Simulation summary

As measured, BAs (F-43m) has a volume of 13.63 Å³/atom (diffraction). When cubic boron arsenide is calculated with CHGNet 0.3.0 (machine-learned potential), the mean atomic volume is 14.2 Å³ per atom.

We ran PBE on tetragonal sodium niobium oxide (space group P4/mbm) (-1% (110) biaxial strain) and found that its average electron effective mass is 0.41 m_0.

We ran r2SCAN+D3(BJ) on hexagonal molybdenum rhenium sulfide (Mo3ReS8) (space group P-6m2) (-3.6% (0001) biaxial strain, out-of-plane dimension fixed) and found that its average nearest-neighbor distance ⟨dNN⟩ is 2.381 Å, its shortest Re nearest-neighbour distance is 2.393 Å and its distance from Re to its farthest first-shell neighbor is 2.393 Å.

When orthorhombic In4O10SiSn (space group Amm2) is calculated with PBE+D3(BJ), the calculated bandgap energy is 1.37 eV.